DFT results

With DFT-PBE, we obtain for Ga1 In1 P1 Sb1 [#25] (-2.4% equibiaxial strain in (001), other strain components zero) a calculated Eg of 0.0 eV.
Calculations on marcasite FeS2 with GW (G0W0 from PBE) yield a calculated Eg of 0.5 eV.
Calculations on cubic perovskite PbSnO3 with PBEsol+U+SOC yield a calculated Eg of 1.5 eV. Experiment gives PbSnO3 (Fd-3m) a band gap of 2.8 eV (powder, UV-vis diffuse reflectance).
With DFT-HSE06, we obtain for zincblende SnC a calculated Eg of 1.4 eV.
Calculations on K2AgSbBr6 [Fm-3m] (at 3 GPa) with DFT-r2SCAN yield a calculated Eg of 0.8 eV.
Calculations on Al4Te2SeS [P3m1] (at 0.5 GPa) with DFT-r2SCAN yield a calculated Eg of 1.2 eV.
With PBE0@PBE, we obtain for Ag1 In1 O8 W2 [#13] ((001)-plane biaxial strain: -0.8%) a calculated Eg of 4.6 eV. In experiments on Ag1 In1 O8 W2 (P2/c), the band gap is 3.12 eV (nanostructure, UV-vis diffuse reflectance).
With DFT-PBEsol, we obtain for Cd1 O3 Zn2 [#71] (remark: doubtful: the gap is so narrow that the bands may be crossed or inverted) a calculated Eg of 0.1 eV.